lead metastannate (space group No. 148) was studied in PET-OMAD-S (machine-learned potential) (remark: doubtful: it relaxed to a cell whose proportions differ from the given one's by over 8%; without LO-TO splitting), where its top optical phonon equals 593 cm-1.

Within DFT-PBEsol, Rh3Ir (space group Pm-3m) (-1.5% uniaxial strain along [001]) is found to have a lowest optical phonon at the zone centre (negative if imaginary) of 159.6 cm⁻¹.

Fe1 Ga1 Rh1 Zr1 (space group No. 216) (+1.5% biaxial strain parallel to (001)) was studied in DFT-r2SCAN (remark: without LO-TO splitting), where its top optical phonon equals 235 cm-1.

SiGeO4 (space group C2221) was studied in DFT-PBEsol (remark: doubtful), where its Poisson's ratio (Hill average) equals -0.075.

Within DFT-PBEsol, Ag2 La1 Zn3 (space group No. 191) is found to have a lowest optical phonon at the zone centre (negative if imaginary) of 67.43 cm⁻¹, a resistivity from phonons at 300 K (in the basal plane) of 24.96 μΩ cm, a resistivity from phonons at 300 K (along c) of 19.74 μΩ cm, an electron-phonon coupling constant λ of 0.515 and an electrons' mean free path at 300 K of 6.533 nm.

Within r2SCAN+rVV10, cadmium metatantalate (space group No. 44) (in the ZnTa2O6 lattice) is found to have a theoretical band gap of 3.38 eV.

Within PET-MAD-S 1.6 (machine-learned potential), magnesium indium sulfide (space group No. 82) is found to have a volume of 25.5 Å³/atom. In the lab, MgIn2S4 (Fd-3m) shows a volume of 21.80 Å³/atom (diffraction).

Se1 Te2 Ti1 (space group No. 11) was studied in TM, where its theoretical band gap equals 0.00 eV.

LiCaScF6 (space group P3) was studied in DFT-PBEsol, where its static permittivity equals 16.0.

Within DFT-HSE06, In2P2S2Te3Se3 (space group P1) (remark: doubtful: it includes the strain energy of another functional's geometry) is found to have an energy of mixing from InPSSe3 and InPSTe3 in the P1 structure of 6.708 meV/atom.

Within DFT-r2SCAN, ordered TiIn0.5Al0.5 (space group No. 123) is found to have an energy of formation of -0.36 eV/atom.

Ag1 Au2 F2 S1 (space group No. 71) was studied in DFT-r2SCAN, where its volume equals 16.9 Å³/atom.